Computed values

M05 run on Be2AlGaSi2As6 (space group P1) finished: calculated smallest direct gap = 2.617 eV
HSE06+D3 run on C7BrF4N (space group Pna21), at 1 GPa finished: calculated smallest direct gap = 4.286 eV, hole mass (harmonic mean over directions) = 2.738 m_e
HSE06@PBE run on KAsF4 (space group Pmn21) finished: calculated smallest direct gap = 6.720 eV
HSE06+D3(BJ) run on trigonal ordered MoS₀.₅Se₁.₅ (space group P3m1, no. 156) finished: calculated smallest direct gap = 1.539 eV
HSE06 run on monoclinic CsSc₅S₈ (space group C2/m, no. 12) finished: calculated smallest direct gap = 2.740 eV
PBEsol run on AlAsSSe3 (space group P1), +1.6% uniaxial strain along [010] finished: calculated smallest direct gap = 0.943 eV
HSE06 run on hexagonal BaCuSb (space group P6₃/mmc, no. 194), ε_biax = +0.5% in the (101̄0) plane (remark: doubtful: the gap is so narrow that the bands may be crossed or inverted) finished: calculated smallest direct gap = 0.599 eV
HISS+SOC run on monoclinic CH₃Cl (space group P2₁/c, no. 14) finished: calculated smallest direct gap = 7.685 eV, hole mass (harmonic mean over directions) = 2.817 m_e
HSE06 run on triclinic C₂₄H₅₆BiI₉N₄ (space group P1̄, no. 2), [010] axis strained by +3%, remaining dimensions unchanged finished: calculated smallest direct gap = 2.907 eV, hole mass (harmonic mean over directions) = 3.082 m_e, energy relative to the unstrained cell = 0.049 meV/atom [measured: unstrained C24H56BiI9N4 (P-1): optical gap = 1.58 eV (absorption onset)]
DD-RSH-CAM run on orthorhombic HfO₃ (space group Cmcm, no. 63) finished: calculated smallest direct gap = 7.264 eV, median energy of the optical transitions = 14.44 eV
HSE06 run on tetragonal Sr₄ZnO₅ (space group I4, no. 79), with the lattice vectors of Ca₄ZnO₅ finished: calculated smallest direct gap = 4.856 eV
GW (G0W0 from HSE06) run on monoclinic BiSbSe₃ (space group C2/m, no. 12) finished: calculated smallest direct gap = 1.210 eV